Computed values

Q: What does rev-vdW-DF2 give for BiCdO2I (space group P4mm)?
A: The calculated band gap E_g is 1.64 eV.
In experiments on BiCdO2I (alloy, I4/mmm), the band gap is 2.52 eV (nanostructure, optical absorption edge).

Q: What does DFT-HSE06 give for NbSe2Br2 (space group P-1)?
A: The calculated band gap E_g is 1.85 eV.

Q: What does DFT-HSE06 give for Cs2HfO3 (space group Cmcm)?
A: The calculated band gap E_g is 5.54 eV.

Q: What does DFT-HSE06 give for NaSrCoH6 (space group F-43m)?
A: The calculated band gap E_g is 4.47 eV.

Q: What does DFT-HSE06 give for BeICl (space group Ima2)?
A: The calculated band gap E_g is 5.60 eV.

Q: What does r2SCAN+rVV10 give for LiHg3 (space group P63/mmc)?
A: The calculated band gap E_g is 0.00 eV.
Measurements on it find a band gap of 0 eV (DO_19, a metal, no gap).

Task: estimate the DFT-HSE06 result for LiPbO(OH) (space group P4/nmm).
Answer: calculated band gap E_g 2.93 eV

Q: What does DFT-PBEsol give for PdAgH2 (space group R-3m)?
A: The calculated band gap E_g is 0.00 eV.

Task: estimate the r2SCAN+rVV10 result for Na2TiSe2S (space group Imm2).
Answer: calculated band gap E_g 1.51 eV

Q: What does DFT-HSE06 give for BaNb2O6 (space group C2/m)?
A: The calculated band gap E_g is 5.07 eV.
When BaNb2O6 (C2221) is measured, the band gap is 3.77 eV (powder, diffuse reflectance).

Task: estimate the DFT-PBEsol result for Sm3TaO7 (space group Ama2) (remark: 4f levels left out).
Answer: calculated band gap E_g 3.55 eV

Q: What does r2SCAN+D3 give for Sr2OsH6 (space group Fm-3m)?
A: The calculated band gap E_g is 2.80 eV.

Q: What does r2SCAN+D4 give for 2H-CdI2 (space group P-3m1)?
A: The calculated band gap E_g is 2.80 eV.
When CdI2 (P-3m1) is measured, the band gap is 3.48 eV (an indirect gap, at 77 K, by optical absorption, on a single crystal).

Task: estimate the DFT-HSE06 result for TaI2Cl2 (space group Immm).
Answer: calculated band gap E_g 2.03 eV

Task: estimate the DFT-r2SCAN result for NaSnP (space group R3m).
Answer: calculated band gap E_g 1.00 eV
In the lab, NaSnP (P63mc) shows an optical gap of 0.95 eV (from a Tauc plot for an indirect gap, at an unstated temperature, by diffuse reflectance).

Q: What does TASK give for bromellite (BeO)?
A: The calculated band gap E_g is 9.92 eV.
In experiments on it, the band gap is 10.6 eV (wurtzite).

Q: What does DFT-PBEsol give for SrSmO(BO3) (space group R32) (remark: 4f levels left out)?
A: The calculated band gap E_g is 3.60 eV.

Task: estimate the GW (G0W0 from HSE06) result for Cs2TeO4 (space group P4122) (start: HSE06).
Answer: calculated band gap E_g 5.24 eV

Task: estimate the DFT-PBE result for Ru4CuGa3 (space group Im-3m).
Answer: calculated band gap E_g 0.00 eV

Q: What does DFT-r2SCAN give for Nb2FeB2 (space group P4/mbm)?
A: The calculated band gap E_g is 0.00 eV.

Q: What does DFT-HSE06 give for Nb2S2IBr (space group Imm2)?
A: The calculated band gap E_g is 0.92 eV.

Q: What does G0W0 with spin-orbit coupling give for TaSbO4 (space group Cc)?
A: The calculated band gap E_g is 4.33 eV.
When TaSbO4 (phase not stated) is measured, the band gap is 3.7 eV (powder).

Q: What does DFT-r2SCAN give for LiZrTe2 (space group P63/mmc)?
A: The calculated band gap E_g is 0.00 eV.

Task: estimate the DFT-r2SCAN result for Mn8Al3B6 (space group Cmmm).
Answer: calculated band gap E_g 0.00 eV

Task: estimate the DFT-HSE06 result for CsBeNbO4 (space group F-43m).
Answer: calculated band gap E_g 5.95 eV

Task: estimate the r2SCAN+rVV10 result for ThRhBi (space group P63mc).
Answer: calculated band gap E_g 0.00 eV

Q: What does DFT-HSE06 give for BaPbTi2O6 (space group I4mm)?
A: The calculated band gap E_g is 3.25 eV.

Q: What does DFT-r2SCAN give for SrTc2P2 (space group I4/mmm)?
A: The calculated band gap E_g is 0.00 eV.

Task: estimate the r2SCAN+rVV10 result for Cs2Ag3BH4 (space group P3).
Answer: calculated band gap E_g 0.00 eV

Q: What does r2SCAN+rVV10 give for BiSbTeSe2 (space group R3m)?
A: The calculated band gap E_g is 0.79 eV.
As measured, BiSbTeSe2 (phase not stated) has a band gap of 0.3 eV (single crystal, approximate, bulk gap of topological insulator).

Task: estimate the DFT-r2SCAN result for Rb2ZnGeO4 (space group Pc).
Answer: calculated band gap E_g 3.59 eV

Task: estimate the DFT-r2SCAN result for YIr3C (space group Pm-3m).
Answer: calculated band gap E_g 0.00 eV